InGa5N6 (space group Cm), -1% biaxial strain in the (001) plane
functional: HSE06@PBE
calculated bandgap energy: 2.27 eV

HfZrSi2O8 (space group C222), -1% uniaxial strain along [100]
functional: PBE
calculated bandgap energy: 3.62 eV

Al₄PAs₂Sb (space group R3m, rhombohedral), +1% uniaxial deformation along [0001]
functional: B3LYP
calculated bandgap energy: 1.66 eV

monoclinic ZrO₂ (space group P2₁/c, monoclinic)
functional: r2SCAN
calculated bandgap energy: 4.13 eV
observed: band gap 5.5 eV

SnCd₂O₄ (space group Fd3̄m, cubic)
functional: HSE06
calculated bandgap energy: 1.62 eV

MgZn2O3 (space group Cm), +3.6% biaxial strain in the (100) plane
functional: LDA
calculated bandgap energy: 1.33 eV
observed: MgZn2O3 (alloy, P63mc): band gap 3.99 eV (film, optical transmission)

Ga8Se7S (space group Cm), +1.5% shear strain between [100] and [010]
functional: HSE06@PBE
calculated bandgap energy: 1.57 eV

ordered In₀.₅Ga₀.₅S, two-dimensional (2D) nanosheet
functional: HSEsol
calculated bandgap energy: 2.71 eV

LaCu2PS2 (space group I4/mmm)
functional: PBEsol
calculated bandgap energy: 0.00 eV

TlCl (space group Fm3̄m, cubic)
functional: HSE06@PBE
calculated bandgap energy: 3.30 eV
observed: TlCl (Pm-3m): band gap 3.2 eV (single crystal, luminescence excitation spectra)

Pb₂Mg₂TeSe₃ (space group R3m, rhombohedral)
functional: PBEsol
calculated bandgap energy: 1.05 eV

ordered Sn₀.₅Ge₀.₅N (space group Ima2, orthorhombic), under biaxial strain of +1.5% in the (001) plane
functional: HSE06@PBE
calculated bandgap energy: 1.21 eV

HfAl₂PbO₆ (space group Imm2, orthorhombic)
functional: PBE
calculated bandgap energy: 3.04 eV

Y₂GeSiO₇ (space group Cm, monoclinic)
functional: HSE03
calculated bandgap energy: 5.85 eV

Pd2FeCo (space group Pmm2), on the lattice of Mn2FeCo
functional: PBE
calculated bandgap energy: 0.00 eV

ordered Ga₁.₅Al₀.₅O₃ (space group Cm, monoclinic), under biaxial strain of -1.5% in the (001) plane
functional: HSE06@PBE
calculated bandgap energy: 4.61 eV
observed: Ga1.5Al0.5O3 (alloy, monoclinic beta, C2/m): band gap 5.15 eV (film, XPS energy loss onset)